{"compound": "Cu2NiSn", "space_group": "Pm", "system": "-1% uniaxial strain along [100]", "method": "MACE-MPA-0 (machine-learned potential)", "volume [Å³ per atom]": 13.8, "measured": "unstrained Cu2NiSn (Fm-3m): volume 13.26 Å³/atom (diffraction)"}
{"compound": "ordered Cd0.5Zn0.5S", "space_group": "P3m1", "method": "GGA-PBEsol", "lattice constant a [Å]": 3.938, "lattice constant c [Å]": 6.531, "density [g/cm³]": 4.580, "mean distance to the nearest neighbour [Å]": 2.373, "shortest distance from Cd to its first shell of neighbours [Å]": 2.485, "longest distance from Cd to its first shell of neighbours [Å]": 2.513}